## ZrMoNi6 (space group Pmm2)
EAM (force field) results
lowest Γ-point phonon frequency excluding acoustic modes (imaginary reported as negative): 60.48 1/cm

## CdIrLi2 (space group F-43m), at the lattice parameters of Li2IrGa
DFT-PBEsol results
lowest Γ-point phonon frequency excluding acoustic modes (imaginary reported as negative): 191.5 1/cm

## ScSb3SeTe5 (space group Pm)
PET-OMat-S+D3(BJ) (machine-learned potential) results
lowest Γ-point phonon frequency excluding acoustic modes (imaginary reported as negative): 43.21 1/cm

## LuLaO2S (space group P3m1), +0.75% biaxial strain parallel to (0001)
SevenNet-l3i5 (machine-learned potential) results
lowest Γ-point phonon frequency excluding acoustic modes (imaginary reported as negative): 42.47 1/cm

## ScAuSTe (space group Pmm2)
DFT-PBEsol results
lowest Γ-point phonon frequency excluding acoustic modes (imaginary reported as negative): 54.13 1/cm

## Ga4PAs3 (space group Amm2)
DFT-r2SCAN results
lowest Γ-point phonon frequency excluding acoustic modes (imaginary reported as negative): 65.38 1/cm

## Pb3Sn2Si3 (space group P3m1)
MACE-MPA-0 (machine-learned potential) results
lowest Γ-point phonon frequency excluding acoustic modes (imaginary reported as negative): 25.75 1/cm

## InGa3N4 (space group P3m1)
GFN1-xTB (tight binding) results
lowest Γ-point phonon frequency excluding acoustic modes (imaginary reported as negative): 58.28 1/cm

## lithium thiophosphate (space group I-42m)
optB88-vdW results
lowest Γ-point phonon frequency excluding acoustic modes (imaginary reported as negative): 93.09 1/cm

## TaSbSe5 (space group Pm)
MACE-MPA-0 (machine-learned potential) results
lowest Γ-point phonon frequency excluding acoustic modes (imaginary reported as negative): -34.59 1/cm

## PtCoFe2 (space group Cmmm)
EAM (force field) results
lowest Γ-point phonon frequency excluding acoustic modes (imaginary reported as negative): 82.23 1/cm

## Ga2In2P3As (space group Cm)
PET-OMat-S (machine-learned potential) results
lowest Γ-point phonon frequency excluding acoustic modes (imaginary reported as negative): 46.72 1/cm

## magnesium germanium nitride (space group R-3m)
PET-OMat-S+D3(BJ) (machine-learned potential) results
lowest Γ-point phonon frequency excluding acoustic modes (imaginary reported as negative): 215.5 1/cm

## cubic strontium titanate, -1.2% biaxial strain parallel to (110)
DFT-PBE results
lowest Γ-point phonon frequency excluding acoustic modes (imaginary reported as negative): -131.1 1/cm
average ε∞: 6.324
expt.: unstrained SrTiO3 (cubic perovskite, Pm-3m): electronic permittivity 5.1 (single crystal, ellipsometry)

## MgCdZnO3 (space group P3m1), +0.75% uniaxial strain along [1-100]
CHGNet 0.3.0 (machine-learned potential) results
lowest Γ-point phonon frequency excluding acoustic modes (imaginary reported as negative): 70.60 1/cm

## antiperovskite CdCNi3 (space group Pm-3m)
DFT-PBEsol results
lowest Γ-point phonon frequency excluding acoustic modes (imaginary reported as negative): 126.8 1/cm

## HfSTe, sheet, +0.5% biaxial strain in its plane
DFT-PBEsol results
lowest Γ-point phonon frequency excluding acoustic modes (imaginary reported as negative): 93.45 1/cm

## AlGaIn2S6 (space group P-6m2), at 2 GPa
DFT-PBEsol results
lowest Γ-point phonon frequency excluding acoustic modes (imaginary reported as negative): -122.7 1/cm

## tin selenide, nanosheet, at the lattice parameters of GeSe
DFT-PBEsol results
lowest Γ-point phonon frequency excluding acoustic modes (imaginary reported as negative): 30.77 1/cm

## V2ZrHf2O10 (space group R3m)
PET-OMat-S (machine-learned potential) results
lowest Γ-point phonon frequency excluding acoustic modes (imaginary reported as negative): 74.10 1/cm

## BiScO2Te (space group I4mm), (110) plane strained biaxially by -3%, remaining dimensions unchanged
PET-OMAD-S (machine-learned potential) results
lowest Γ-point phonon frequency excluding acoustic modes (imaginary reported as negative): 83.48 1/cm

## CrW3O12 (space group Pmm2)
SevenNet-l3i5 (machine-learned potential) results
lowest Γ-point phonon frequency excluding acoustic modes (imaginary reported as negative): -138.2 1/cm

## InGaAlN3 (space group P3m1)
DFT (LDA) results
lowest Γ-point phonon frequency excluding acoustic modes (imaginary reported as negative): 89.95 1/cm

## L10 PdPt, +1.5% biaxial strain parallel to (001)
PET-OMat-S (machine-learned potential) results
lowest Γ-point phonon frequency excluding acoustic modes (imaginary reported as negative): 143.1 1/cm